Computed values

crystal; space group; case; observed; functional; average volume per atom [Å³ per atom]
KCuTe; P-6m2; -; KCuTe (P63/mmc): volume = 28.57 Å³/atom (diffraction); DFT-PBEsol; 28.1
CdZnPb2SbP3; P1, No. 1; at 8 GPa; -; DFT-r2SCAN; 24.5
HfPdAgSi2; I-4m2, No. 119; -; -; r2SCAN-L; 16.3
Ga3AlN2As2; Cmm2, No. 35; -; -; PET-OMAD-S (machine-learned potential); 16.2
HfCo2Al; I4/mmm; -; -; MACE-MPA-0 (machine-learned potential); 13.5
HgAl2Se2; C2/m; -; -; DFT (LDA); 25.9
CaInGeH; P3m1; -; -; r2SCAN+D3(BJ); 19.9
Sc3Ru3Ge2Si; P-62m; -; -; DFT (LDA); 15.1
Al5Sb3Se3; Pmm2, No. 25; -; -; PET-MAD-S 1.6 (machine-learned potential); 28.4
TaNiGa; F-43m; +1% biaxial strain in the (001) plane; -; TPSS; 15.6
TiHfO4; I41/a, No. 88; -; -; DFT-HSE06; 10.6
L12 Fe3Pt; Pm-3m; -; volume = 12.97 Å³/atom (diffraction); DFT-HSE06; 13.5
Y3GaSe2; Immm, No. 71; -; -; PET-OMAD-S (machine-learned potential); 23.7
V2GaC; P63/mmc, No. 194; +3.6% uniaxial strain along [11-20]; -; HISS; 11.6
Mg2LaAgF8; I4/mmm, No. 139; -; -; DFT-r2SCAN; 12.7
CdMgSSe; P3m1, No. 156; -; -; DFT-HSE06; 25.9